Computed values

| compound | symmetry | system | theory | remark | result | observed |
|---|---|---|---|---|---|---|
| Ti$_{3}$Ge | Pm$\bar{3}$m | - | r2SCAN | - | bulk elastic modulus 132 GPa | - |
| TlYI$_{4}$ | P2$_{1}$/c | - | r2SCAN | - | magnetic moment per atom 0.00 μ_B/atom | - |
| CrTcO$_{4}$ | I4$_{1}$md | - | r2SCAN+U | - | E$_{f}$ -1.98 eV/atom | - |
| YCoGa$_{4}$ | Cmcm | - | r2SCAN | - | mean atomic volume 16.7 Å³/atom | - |
| CrTiO3F | Cc | - | PBE | - | mean atomic volume 10.8 Å³/atom | - |
| CsCuSe | Cmcm | - | PBE | - | magnetic moment per atom 0.00 μ_B/atom | - |
| AgRhF$_{6}$ | P$\bar{1}$ | - | r2SCAN | - | mass per unit volume 5.01 g/cm^3; energy above the convex hull of competing phases -63 meV per atom; cohesive energy of the solid 3.29 eV/atom | - |
| MnAlSi | P3$_{1}$12 | no spin | PBE | - | mean atomic volume 12.2 Å³/atom | - |
| CsAgZrTe$_{3}$ | Cmcm | - | HSE06 | - | calculated band gap 0.25 eV | - |
| Cs$_{2}$NaNiO$_{4}$ | P2$_{1}$/m | - | r2SCAN+rVV10 | - | E$_{f}$ -1.26 eV/atom | - |
| MgRuRhSb | P4/nmm | - | r2SCAN | - | G 83 GPa; Young's modulus 216 GPa | - |
| Ni3Tl2S2 | R-3m | - | r2SCAN+rVV10 | the magnetic order is undecided | largest atomic magnetic moment 0.13 Bohr magnetons; μ_0M_s 0.04 T; absolute spin polarisation at the Fermi level 5 %; ferromagnetic stabilization energy relative to the lowest competing magnetic order 1 meV per magnetic atom | - |
| NaFe$_{2}$Mo$_{3}$O$_{12}$ | P$\bar{1}$ | - | r2SCAN+U | - | E$_{f}$ -1.92 eV/atom | - |
| TaW$_{6}$Ge | I4/mcm | - | r2SCAN | - | G 122 GPa; Young's modulus 318 GPa | - |
| LiBaSb | Pnma | - | PBE | - | mean atomic volume 31.0 Å³/atom | LiBaSb (P63/mmc): volume = 31.22 Å³/atom (293 K, diffraction) |
| 3R-MoS2 | R3m | - | HSE06 | - | calculated band gap 1.42 eV | - |